Simulation summary

- CsK2Co3Se6 in C2/m: PET-OMat-S (machine-learned potential) transverse speed of sound in a polycrystal 2.222 km/s, elastic Debye temperature 260.1 K
- Zr3S3SeTe2 in Cm, +3% biaxial strain in the (001) plane: HSE06+D3(BJ) theoretical smallest direct gap 1.089 eV
- Sn2Te5 in C2/m: DFT-PBEsol energy of formation -0.09 eV per atom
- Sr2CuAgF8 in No. 69: r2SCAN+D3(BJ) (remark: doubtful: it includes the strain energy of another functional's geometry) energy of formation -2.93 eV per atom
- Hg7Cu in No. 69: PET-OMAD-S (machine-learned potential) volume 21.3 Å³ per atom
- La2AlGaO6 in R-3: HSE06+BSE refractive index at 589 nm with excitons 2.158
- RhCu2In in No. 123: SevenNet-l3i5 (machine-learned potential) energy of formation -0.12 eV per atom
- BaPbBO3Br in No. 143, (0001) in-plane biaxial strain of +1.2%: r2SCAN-L volume 23.1 Å³ per atom
- Ruddlesden-Popper Sr2TiO4 in I4/mmm: DFT-r2SCAN static permittivity 59.1 [experiment: static permittivity = 42 (polycrystal, microwave dielectric measurement)]
- ZnGaAlSeS2Te in P1: DFT-r2SCAN (remark: doubtful) hole mass (harmonic mean over directions) 0.803 m_e
- VMnIrNi in No. 47: DFT-PBEsol (remark: doubtful) bulk modulus 242 GPa
- Sb2S2Se in No. 166: r2SCAN+D3(BJ) (remark: doubtful) hole mass (harmonic mean over directions) 0.840 m_e
- Na2CdSiS3Te in No. 8: DFT (LDA) hole mass (harmonic mean over directions) 0.970 m_e
- LaGdY2Bi2 in No. 12: DFT-r2SCAN density of states within about 0.4 eV of the Fermi level 0.717 states/eV per atom, spin polarisation near the Fermi level 0.05 %, highest zone-centre vibration of the computed cell 142.9 cm⁻¹, largest spin moment on one atom 7.737 μB, energy of mixing from LaYBi and GdYBi in the I4/mmm structure 18.68 meV/atom
- ordered Cd0.8Hg0.2S in No. 119: SevenNet-l3i5 (machine-learned potential) lowest optical phonon at the zone centre (negative if imaginary) 28.71 cm⁻¹
- MnCo in No. 221: r2SCAN+SOC density of states within about 0.2 eV of the Fermi level 0.768 states/eV per atom, largest spin moment on one atom 3.100 μB, largest orbital moment on one atom, in size 0.022 μB
- Mg2Sn3 in No. 166, using the Mg2In3 cell parameters: DFT-PBEsol theoretical band gap 0.00 eV
- Rh2CdPb3 in No. 69: mBEEF density of states within about 0.2 eV of the Fermi level 0.714 states/eV per atom
- SrRh3Ga2 in No. 191: DFT-PBEsol volume 17.3 Å³ per atom
- CaAg2In in No. 225, at a pressure of 1.5 GPa: DFT (LDA) lowest optical phonon at the zone centre (negative if imaginary) 83.19 cm⁻¹
- TiCu2Al in No. 225, uniaxial [110] strain of -3%: PET-OMat-S (machine-learned potential) (remark: without LO-TO splitting) top optical phonon 306 cm⁻¹
- silicon diselenide in No. 72, at a pressure of 6 GPa: r2SCAN+D3(BJ) lowest optical phonon at the zone centre (negative if imaginary) 93.16 cm⁻¹
- TbCo2Si2 in I4/mmm: DFT-HSE06 volume 14.4 Å³ per atom [experiment: volume = 14.82 Å³/atom (diffraction)]
- BeZn3Te4 in No. 215, (111) in-plane biaxial strain of +1.5%: PBEsol+D3(BJ) lowest optical phonon at the zone centre (negative if imaginary) 53.92 cm⁻¹, mean electronic relative permittivity 8.620, long-wavelength refractive index (mean over directions) 2.936, birefringence (extraordinary less ordinary index) -0.031
- YAuC2 in Amm2: DFT (LDA) (remark: doubtful: it relaxed to a cell whose proportions differ from the given one's by over 8%) density of states within about 0.2 eV of the Fermi level 0.258 states/eV per atom, mean Fermi velocity 4.984 10⁵ m/s
- La4Ag2O in No. 139: DFT-r2SCAN energy of formation -0.99 eV per atom
- ZnSn3 in I4/mmm: DFT-PBEsol Drude plasma energy (mean over directions) 10.07 eV, Drude plasma energy (in the basal plane) 10.16 eV, Drude plasma energy (along c) 9.889 eV, resistivity times mean free path, ρλ (mean over directions) 6.876 10⁻¹⁶ Ω m², resistivity times mean free path, ρλ (in the basal plane) 6.768 10⁻¹⁶ Ω m², resistivity times mean free path, ρλ (along c) 7.103 10⁻¹⁶ Ω m²
- BaCu2O2 in No. 141, [001]–[100] shear strain: +2.25%: r2SCAN+D3(BJ) (remark: without LO-TO splitting) top optical phonon 617 cm⁻¹
- Ca2MgCdO4 in No. 65: r2SCAN+D3(BJ)-ATM mean electronic relative permittivity 3.949, long-wavelength refractive index (mean over directions) 1.987
- Ta3Ru in No. 71: DFT-HSE06 (remark: doubtful: it includes the strain energy of another functional's geometry) energy relative to the P4/mmm structure 34.43 meV/atom
- Ca2BiBr in No. 166, +2% uniaxial deformation along [0001], cell otherwise fixed: DFT-r2SCAN theoretical smallest direct gap 1.022 eV
- BaSrSe2O8 in No. 148: AM05 volume 16.0 Å³ per atom